Cs4Cu4Te3Se [Cm], -3% uniaxial strain along [100] by DFT-PBEsol => calculated VBM–CBM gap 1.43 eV
KNaBa$_2$Br$_6$ [R3] by MACE-MPA-0+D3(BJ) (machine-learned potential) => volume 38.8 Å^3/atom
Ba$_2$NiAgAs$_2$ [P$\bar{6}$m2] by DFT-PBEsol (remark: doubtful) => ab-plane electron-phonon resistivity at 300 K 23.56 uOhm cm, phonon-limited resistivity along the c axis at 300 K 4312 uOhm cm, λ 0.466, electron mean free path at 300 K 10.75 nm
ZnMg$_3$SeTe$_2$S [Pm] by PET-MAD-S 1.6 (machine-learned potential) => compression modulus 45 GPa
Ti$_3$Pt$_3$Ge$_2$Si [P3m1] by WC (remark: doubtful: it includes the strain energy of another functional's geometry) => E$_{form}$ -0.91 eV per atom
Lu2Hf2O5Se2 [I4/mmm], on the lattice of La2Hf2O5Se2 by DFT-PBEsol => frequency of the lowest Γ-point optical mode (negative values denote imaginary frequencies) 40.18 cm^-1, ε$_∞$ (isotropic average) 5.841, direction-averaged n(0) 2.417, Δn (n$_e$ − n$_o$) -0.104
CdHg3STe3 [R3m] by DFT (LDA) => compression modulus 49 GPa
CaCd4Se4Te [Cm] by SevenNet-l3i5 (machine-learned potential) => G$_{VRH}$ 21.67 GPa, E$_{VRH}$ 57.30 GPa, maximum phonon frequency at Γ (simulation cell) 183.4 cm^-1, Poisson's ratio (Voigt–Reuss–Hill average) 0.322, polycrystalline longitudinal sound velocity 3.682 km/s, aggregate shear-wave velocity V$_S$ 1.887 km/s
NaTlS [P4/nmm] by r2SCAN+rVV10 => D$_{calc}$ 5.810 g/cm3, average nearest-neighbor distance ⟨d$_{NN}$⟩ 2.803 Å, lattice parameter a 4.681 Å, unit-cell edge length c 6.767 Å, ⟨d⟩ from the Na site to its 8 NNs 3.055 Å
chalcopyrite zinc silicon diarsenide, at 6 GPa by hybrid DFT (HSE06) => volume 20.2 Å^3/atom
WMoGa [I4mm] by hybrid DFT (HSE06) => C$_{13}$ 161.0 GPa, C$_{33}$ 326.1 GPa, C$_{44}$ 95.05 GPa, Poisson's ratio (Voigt–Reuss–Hill average) 0.303, polycrystalline longitudinal sound velocity 5.363 km/s, aggregate shear-wave velocity V$_S$ 2.849 km/s
Sr3Bi2O8 [R-3m] by DFT (LDA) => direction-averaged hole mass m$_h$ (harmonic mean) 0.878 m0
Sc2CS [R3m], -1% biaxial strain in the (0001) plane by DFT (r2SCAN) => E(ε) − E(0) 3.218 meV per atom, ⟨σ$_∥$⟩ (tension positive) -3.234 GPa
PtRh$_3$ [P4/mmm] by DFT (r2SCAN) => D$_{calc}$ 14.83 g/cm3, average nearest-neighbor distance ⟨d$_{NN}$⟩ 2.678 Å, lattice parameter a 2.708 Å, unit-cell edge length c 7.693 Å, ⟨d⟩ from the Rh site to its 12 NNs 2.702 Å
half-Heusler ScPdSb, +1.5% biaxial strain in (001), no Poisson relaxation by PBEsol+DMFT => calculated VBM–CBM gap 0.00 eV [lab value: unstrained ScPdSb (F-43m): band gap 0.23 eV]
BaMg$_2$O$_3$ [Immm], at 8 GPa by DSH => calculated VBM–CBM gap 6.16 eV